Calculated properties

crystal  space group  case  experiment  functional  result
BaMn2Bi2  I4/mmm  -  a = 4.49, c = 14.687 Å (ThCr2Si2-type tetragonal, 300 K, powder XRD)  GGA-PBEsol  unit-cell parameter a 4.389 Å; unit-cell parameter c 14.15 Å; density 8.104 g/cm³; mean nearest-neighbour distance 2.926 Å; shortest center-to-vertex distance in the Mn coordination polyhedron 2.751 Å; longest Mn bond length in the first coordination shell 3.103 Å
chalcopyrite ZnGeAs2  I-42d  ε_[001] = +1.5%, uniaxial  unstrained ZnGeAs2 (chalcopyrite, I-42d): a = 5.672, c = 11.153 Å (298 K), density 5.32 g/cm³  GGA-PBE  unit-cell parameter a 5.728 Å; unit-cell parameter c 11.54 Å; density 5.051 g/cm³; mean nearest-neighbour distance 2.486 Å; shortest center-to-vertex distance in the As coordination polyhedron 2.485 Å; longest As bond length in the first coordination shell 2.487 Å
ZnSiO3  C2/m  biaxial ε_∥ = -0.8%, (010) plane  unstrained ZnSiO3 (ilmenite, R-3): density 5.253 g/cm³ (X-ray density, powder X-ray diffraction)  GGA-PBE  unit-cell parameter a 12.21 Å; b-axis length 2.872 Å; unit-cell parameter c 5.774 Å; density 4.817 g/cm³; mean nearest-neighbour distance 1.776 Å; shortest center-to-vertex distance in the Zn coordination polyhedron 1.913 Å
MnFePd3Ni3  P-4m2  -  -  GGA-PBEsol  unit-cell parameter a 3.679 Å; unit-cell parameter c 7.404 Å; density 10.04 g/cm³; mean nearest-neighbour distance 2.547 Å; shortest center-to-vertex distance in the Pd coordination polyhedron 2.542 Å; longest Pd bond length in the first coordination shell 2.699 Å
K2Na2H4SeS3  Cm  -  -  r²SCAN  unit-cell parameter a 8.391 Å; b-axis length 9.534 Å; unit-cell parameter c 6.963 Å; density 1.993 g/cm³; mean nearest-neighbour distance 1.865 Å; ∠(a, c) of the conventional cell 114.8 degrees
cubic perovskite AgTaO3  -  -  AgTaO3 (perovskite type): density 9.244 g/cm³ (X-ray cell volume)  GGA-PBEsol  unit-cell parameter a 3.955 Å; density 9.042 g/cm³; mean nearest-neighbour distance 2.141 Å; shortest center-to-vertex distance in the Ag coordination polyhedron 2.796 Å; longest Ag bond length in the first coordination shell 2.796 Å
MgCd3Te4  P3m1  -  -  GGA-PBE  unit-cell parameter a 4.647 Å; unit-cell parameter c 15.20 Å; density 5.096 g/cm³; mean nearest-neighbour distance 2.842 Å; shortest center-to-vertex distance in the Cd coordination polyhedron 2.851 Å; longest Cd bond length in the first coordination shell 2.861 Å
Na2Bi2S3Se  Imm2  -  -  GGA-PBE  unit-cell parameter a 5.725 Å; b-axis length 5.795 Å; unit-cell parameter c 11.95 Å; density 5.354 g/cm³; mean nearest-neighbour distance 2.838 Å; shortest center-to-vertex distance in the Na coordination polyhedron 2.863 Å
Ca2InCoO5  Cc  -  -  PBE+U  unit-cell parameter a 16.59 Å; b-axis length 5.621 Å; unit-cell parameter c 5.412 Å; ∠(a, c) of the conventional cell 109.0 degrees
CaZn2P2  P-3m1  -  a = 4.038, c = 6.836 Å (CaAl2Si2 type, X-ray diffraction)  GGA-PBEsol  unit-cell parameter a 3.986 Å; unit-cell parameter c 6.733 Å; density 4.171 g/cm³; mean nearest-neighbour distance 2.506 Å; shortest center-to-vertex distance in the Zn coordination polyhedron 2.408 Å; longest Zn bond length in the first coordination shell 2.503 Å
GeSi5N8  Pm  -0.75% uniaxial strain along [001]  -  GGA-PBE  unit-cell parameter a 7.722 Å; b-axis length 2.958 Å; unit-cell parameter c 7.683 Å; density 3.535 g/cm³; mean nearest-neighbour distance 1.747 Å; shortest center-to-vertex distance in the Ge coordination polyhedron 1.809 Å
RbLaS2  R-3m  -  a = 4.292, c = 22.89 Å (Guinier powder diffraction)  GGA-PBEsol  unit-cell parameter a 4.266 Å; unit-cell parameter c 22.63 Å; density 4.029 g/cm³; mean nearest-neighbour distance 3.001 Å; shortest center-to-vertex distance in the Rb coordination polyhedron 3.350 Å; longest Rb bond length in the first coordination shell 3.350 Å
Ga2AlB3N6  P3m1  -  -  PBE+D3(BJ)  unit-cell parameter a 2.636 Å; unit-cell parameter c 19.89 Å; density 3.924 g/cm³; mean nearest-neighbour distance 1.766 Å
TiWO5  Amm2  biaxial ε_∥ = +3.6%, (001) plane  -  GGA-PBEsol  unit-cell parameter a 3.896 Å; b-axis length 3.938 Å; unit-cell parameter c 12.41 Å; density 5.436 g/cm³; mean nearest-neighbour distance 1.913 Å; shortest center-to-vertex distance in the W coordination polyhedron 1.815 Å
LuFe2O4  R-3m  magnetic ordering: ferromagnetic  LuFe2O4 ((1,1)-type, R-3m): a = 3.433 Å  GGA-PBEsol  unit-cell parameter a 3.428 Å; unit-cell parameter c 24.69 Å; density 6.952 g/cm³; mean nearest-neighbour distance 2.002 Å
ZnIn2Se4  Aem2  +2.4% biaxial strain in the (001) plane  unstrained ZnIn2Se4 (defect chalcopyrite, I-4): density 5.44 g/cm³  GGA-PBEsol  unit-cell parameter a 8.228 Å; b-axis length 8.235 Å; unit-cell parameter c 11.19 Å; density 5.352 g/cm³; mean nearest-neighbour distance 2.530 Å; shortest center-to-vertex distance in the Se coordination polyhedron 2.460 Å
FeTa2VO8  Imm2  -  -  PBE+U  unit-cell parameter a 6.690 Å; b-axis length 6.695 Å; unit-cell parameter c 6.158 Å
TaVWN3  Amm2  ε_[001] = +2.4%, uniaxial  -  r²SCAN  unit-cell parameter a 2.798 Å; b-axis length 2.846 Å; unit-cell parameter c 15.16 Å; density 12.60 g/cm³; mean nearest-neighbour distance 2.166 Å; shortest center-to-vertex distance in the Ta coordination polyhedron 2.179 Å
NiAs-type MnSe  P63/mmc  -  a = 3.87, c = 6.3 Å (NiAs type, powder, 4.2 K, neutron diffraction); MnSe (cubic, Fm-3m): density 5.35 g/cm³  GGA-PBE  unit-cell parameter a 3.788 Å; unit-cell parameter c 6.173 Å; density 5.797 g/cm³; mean nearest-neighbour distance 2.677 Å; shortest center-to-vertex distance in the Se coordination polyhedron 2.677 Å; longest Se bond length in the first coordination shell 2.677 Å
ZrTiPd2Sn2  P-4m2  -  -  GGA-PBEsol  unit-cell parameter a 4.400 Å; unit-cell parameter c 6.224 Å; density 8.123 g/cm³; mean nearest-neighbour distance 2.686 Å; shortest center-to-vertex distance in the Zr coordination polyhedron 2.721 Å; longest Zr bond length in the first coordination shell 2.721 Å
MgZn3O4  Amm2  ε_[100] = +1%, uniaxial  -  GGA-PBEsol  unit-cell parameter a 3.296 Å; b-axis length 7.759 Å; unit-cell parameter c 7.754 Å; density 4.763 g/cm³; mean nearest-neighbour distance 1.947 Å; shortest center-to-vertex distance in the Zn coordination polyhedron 1.942 Å
Zr3Si3N8  P-6  biaxial ε_∥ = -0.8%, (0001) plane  -  GGA-PBE  unit-cell parameter a 8.331 Å; unit-cell parameter c 3.187 Å; density 4.074 g/cm³; mean nearest-neighbour distance 1.840 Å; shortest center-to-vertex distance in the Zr coordination polyhedron 2.007 Å; longest Zr bond length in the first coordination shell 2.116 Å
InLiO  P4/mmm  at 10 GPa  -  GGA-PBEsol  unit-cell parameter a 2.857 Å; unit-cell parameter c 4.374 Å; density 6.410 g/cm³; mean nearest-neighbour distance 2.076 Å; shortest center-to-vertex distance in the In coordination polyhedron 2.187 Å; longest In bond length in the first coordination shell 2.187 Å
Ba2SrTi3O9  P-3m1  -  -  GGA-PBE  unit-cell parameter a 5.664 Å; unit-cell parameter c 6.929 Å; density 5.606 g/cm³; mean nearest-neighbour distance 2.164 Å; shortest center-to-vertex distance in the O coordination polyhedron 1.994 Å; longest O bond length in the first coordination shell 2.007 Å